First-principles data

hybrid DFT (HSE06) gives Sr5S4Se (space group C2/m) a volume of 28.2 Å³/atom.

MACE-MPA-0 (machine-learned potential) predicts that ZrTa2Ti3Ge2Si (space group Amm2) has a volume of 16.6 Å³/atom.

DFT (PBEsol) gives MgHg2Hf3Ti3Ag3 (space group Cmm2) (uniaxial strain ∥ [010]: -0.5%) a volume of 18.6 Å³/atom.

MACE-MPA-0 (machine-learned potential) predicts that Hg2Sn2P3Sb (space group C2) has a volume of 27.8 Å³/atom.

DFT (PBEsol) predicts that MnPd2Ag (space group P4/mmm) (at p = 16 GPa) has a volume of 13.7 Å³/atom.

DFT (PBEsol) predicts that Pb2IrO4 (space group P4/mmm) has a volume of 15.9 Å³/atom.

hybrid DFT (HSE06) predicts that Pb4CdTe5 (space group C2/m) has a volume of 33.2 Å³/atom.

AM05 predicts that FePd2Al3 (space group P4/mmm) has a volume of 13.1 Å³/atom.

DFT (r2SCAN) gives HfSn2SiO8 (space group Pmmm) a volume of 11.2 Å³/atom.

DFT (PBEsol) predicts that Ga2Al3N5 (space group C2/m) has a volume of 8.8 Å³/atom.

DFT (r2SCAN) predicts that Fe4CoPd2Ni (space group I4/mmm) has a volume of 12.6 Å³/atom.

MACE-MPA-0 (machine-learned potential) gives AgZnGaSe3 (space group Cm) (uniaxial strain ∥ [010]: +0.5%) a volume of 25.2 Å³/atom.

LAK predicts that SrPbCr2O8 (space group I-4m2) has a volume of 15.8 Å³/atom.

DFT (r2SCAN) predicts that SrMgSn2Se4 (space group Cmmm) (+3% biaxial strain in the (100) plane) has a volume of 27.5 Å³/atom.

DFT (PBEsol) gives Rb2Cd2SbBi (space group P4mm) a volume of 34.1 Å³/atom.

hybrid DFT (HSE06) gives Ti4NbMoNi2 (space group P4/mmm) a volume of 14.9 Å³/atom.

SevenNet-0 (machine-learned potential) gives Fe7Pt (space group I4/mmm) a volume of 12.5 Å³/atom.

HISS gives CrZn3 (space group I4/mmm) a volume of 15.2 Å³/atom.

DFT (PBEsol) predicts that SbGa3Se4Te2 (space group Cm) has a volume of 28.3 Å³/atom.

DFT (PBEsol) gives HfPt7 (space group I4/mmm) a volume of 15.4 Å³/atom.

DFT (PBEsol) predicts that Ba2Zn7Cd (space group P-4m2) (+2% uniaxial strain along [110]) has a volume of 21.9 Å³/atom.

DFT (PBEsol) predicts that KLaHf2O6 (space group P4/mmm) has a volume of 13.6 Å³/atom.

DFT (PBEsol) predicts that HfTiIr4Zn2 (space group I-4m2) (-1.6% (001) biaxial strain) has a volume of 14.5 Å³/atom.

r2SCAN+D3(BJ) gives NbSe2 (space group P6_3/mmc) (uniaxial strain ∥ [1-100]: +1.5%) a volume of 21.8 Å³/atom. Experiment gives unstrained NbSe2 (P-6m2) a volume of 21.56 Å³/atom (diffraction).

hybrid DFT (HSE06) gives Ag2CoSiTe4 (space group I-4) (remark: not the ground state) a volume of 29.8 Å³/atom.

DFT (PBEsol) predicts that Sn2GePb (space group P-6m2) (-1.6% biaxial strain in the (10-10) plane) has a volume of 32.5 Å³/atom.

DFT-LDA gives MgIn2Se4 (space group I-4) a volume of 26.6 Å³/atom.

EAM (force field) predicts that CuFe6Ni7 (space group P4/mmm) (at p = 1.5 GPa) has a volume of 11.2 Å³/atom.

DFT (PBEsol) predicts that HfMn2Zn3 (space group P4/mmm) (remark: not the ground state) has a volume of 14.3 Å³/atom.

PET-OMAD-S (machine-learned potential) gives Ag2CdSnSSe3 (space group Amm2) a volume of 26.4 Å³/atom.

TPSS gives V4MnIr5 (space group P4/mmm) (remark: doubtful) a volume of 13.7 Å³/atom.

DFT (PBEsol) gives InVO4 (space group I4_1/a) a volume of 10.9 Å³/atom. Experiment gives InVO4 (Cmcm) a volume of 13.53 Å³/atom (diffraction).